1. Na2Cu2SnTe4 (C2/m): r2SCAN meta-GGA DOS within ~0.2 eV of EF 0.310 states/eV per atom
2. NbTiFe (Imma): r2SCAN meta-GGA (remark: doubtful) DOS within ~0.2 eV of EF 0.756 states/eV per atom, spin polarisation in the vicinity of the Fermi level 45.56 %, maximum site-projected spin moment 2.071 μB
3. rhombohedral AlPt₃Zr₂ (R3̄m): HSE06 hybrid DFT ΔEf -1.11 eV atom⁻¹
4. L12 Fe₃Pt, biaxially strained by +1.5% in the (111) plane: HSE06 hybrid DFT mean atomic volume 13.3 Å³ per atom [expt.: unstrained Fe3Pt (Pm-3m): volume = 12.97 Å³/atom (diffraction)]
5. hexagonal CaGeInRh₃ (P6̄m2): r2SCAN meta-GGA ΔEf -0.55 eV atom⁻¹
6. cubic InW₃ (Pm3̄n): DFT-LDA calculated VBM–CBM gap 0.00 eV
7. B11 AuTi (P4/nmm), under +1.12% shear between [110] and [001]: r2SCAN meta-GGA DOS within ~0.2 eV of EF 0.501 states/eV per atom, average vF 4.404 10⁵ m/s, strain-induced change in total energy 0.585 meV per atom, σ_shear 1.017 GPa
8. orthorhombic As₂Ga₃InSb₂ (Pmm2): LDA+SOC ΘD (elastic) 260.3 K
9. trigonal Pb₅S₆Zn (P3̄m1), constrained to the Pb₅CdS₆ lattice: HSE12 calculated smallest valence-to-conduction band gap at the same k-point 1.115 eV
10. orthorhombic CaRh₂Sn₂Sr (Imma): DFT (PBEsol) mean atomic volume 23.9 Å³ per atom
11. tetragonal SiTiZr (I4/mmm): DFT (PBEsol) intrinsic resistivity at 300 K 30.9 μΩ-cm
12. Hf2RhGa (P4/mmm): HSE06 hybrid DFT (remark: doubtful: it includes the strain energy of another functional's geometry) ΔEf -0.64 eV atom⁻¹